Computed values

Calculations on In3GaTe2Se2 (P3m1) with PBE+D3(BJ) yield a volume of 30.8 Å³/atom.
With rev-vdW-DF2, we obtain for cubic TiH2 (P = 1.5 GPa) a volume of 7.1 Å³/atom. As measured, TiH2 (Fm-3m) at ambient pressure has a volume of 7.25 Å³/atom (diffraction).
With AM05, we obtain for Li4GeCO6 (C2) (P = 16 GPa) a volume of 8.4 Å³/atom.
Calculations on Ge4S2SeTe (Pm) (+2% (001) biaxial strain) with rev-vdW-DF2 yield a volume of 24.3 Å³/atom.
Calculations on L12 AuCu3 (P = 16 GPa) with PW91 yield a volume of 12.5 Å³/atom. In experiments on AuCu3 (Pm-3m) at ambient pressure, the volume is 13.08 Å³/atom (diffraction).
With GGA-PBE, we obtain for Sc2Ni2Sn (P4/mbm) (+1.5% uniaxial strain along [001]) a volume of 17.3 Å³/atom. When unstrained Sc2Ni2Sn (P4/mbm) is measured, the volume is 17.00 Å³/atom (diffraction).
With DFT-LDA, we obtain for MgCuP (Pnma) (+2% biaxial strain in the (100) plane) a volume of 14.5 Å³/atom.
Calculations on ZnIn6SiN8 (P3m1) with SevenNet-0 (machine-learned potential) yield a volume of 14.7 Å³/atom.
Calculations on HfGeSi2O8 (Pmm2) with r2SCAN+rVV10 yield a volume of 10.3 Å³/atom.
Calculations on MgHgCu (Imma) with PET-MAD-S 1.6 (machine-learned potential) yield a volume of 17.7 Å³/atom.
Calculations on Ba4Nb2O9 (P-3m1) with r²SCAN yield a volume of 16.9 Å³/atom.
With PET-MAD-S 1.6 (machine-learned potential), we obtain for wurtzite SiGe (P63mc) a volume of 21.4 Å³/atom.
Calculations on Ge9Si (I-4m2) with GGA-PBEsol yield a volume of 22.5 Å³/atom.
Calculations on ZrSi3O8 (P2/m) with DFT-LDA yield a volume of 8.9 Å³/atom.
Calculations on K2PbBrF6 (Fm-3m) with PET-MAD-S 1.6 (machine-learned potential) yield a volume of 22.7 Å³/atom.
With rVV10, we obtain for PbSiCSn (R3m) a volume of 20.9 Å³/atom.
Calculations on LiNbO2 (P-3m1) with GGA-PBEsol yield a volume of 10.4 Å³/atom. When LiNbO2 (P63/mmc) is measured, the volume is 9.66 Å³/atom (diffraction).
Calculations on CrS2 (Fd-3m) (-1.5% biaxial strain in the (001) plane) with GGA-PBEsol yield a volume of 16.5 Å³/atom.
With PBE+D3(BJ), we obtain for TiPtS2Se2 (P2/m) a volume of 19.8 Å³/atom.
Calculations on Ni3HgC (Pm-3m) with GGA-PBE yield a volume of 11.7 Å³/atom.
With r2SCAN+D3(BJ), we obtain for Ru11Rh (Amm2) (+1.2% biaxial strain in the (010) plane) a volume of 13.6 Å³/atom.
Calculations on Pb2Si4CGe5 (P3m1) (P = 3 GPa) with r2SCAN+rVV10 yield a volume of 20.5 Å³/atom.
Calculations on Ga4TeSe3 (P3m1) (under uniaxial strain of -2.4% in the [11-20] direction) with vdW-DF-cx yield a volume of 26.4 Å³/atom.
Calculations on Nb (Im-3m) with GFN1-xTB (tight binding) yield a volume of 19.1 Å³/atom. In the lab, Nb (Im-3m) shows a volume of 18.56 Å³/atom (diffraction).
Calculations on Hf2NiCu (Amm2) (-1% (001) biaxial strain) with SevenNet-0 (machine-learned potential) yield a volume of 16.6 Å³/atom.
With LAK, we obtain for PtTa4C4Sn (P3m1) (P = 4.5 GPa) a volume of 15.9 Å³/atom.
Calculations on HgZnS2 (P3m1) (P = 2 GPa) with DFT-LDA yield a volume of 21.0 Å³/atom.
Calculations on Sr2MgWO6 (P4/mcc) with PET-MAD-S 1.6+D3(BJ) (machine-learned potential) yield a volume of 12.4 Å³/atom.
Calculations on ε-FeSi (P213) with SevenNet-l3i5 (machine-learned potential) yield a volume of 11.0 Å³/atom.
With PET-OMat-S (machine-learned potential), we obtain for GaInAsSb (Pmm2) a volume of 29.9 Å³/atom.
Calculations on rock-salt LiF (under uniaxial strain of +1% in the [001] direction) with MACE-MPA-0 (machine-learned potential) yield a volume of 8.7 Å³/atom. As measured, unstrained LiF (Fm-3m) has a volume of 8.17 Å³/atom (diffraction).
Calculations on CrTaTe4 (Cmmm) with SevenNet-l3i5 (machine-learned potential) yield a volume of 28.8 Å³/atom.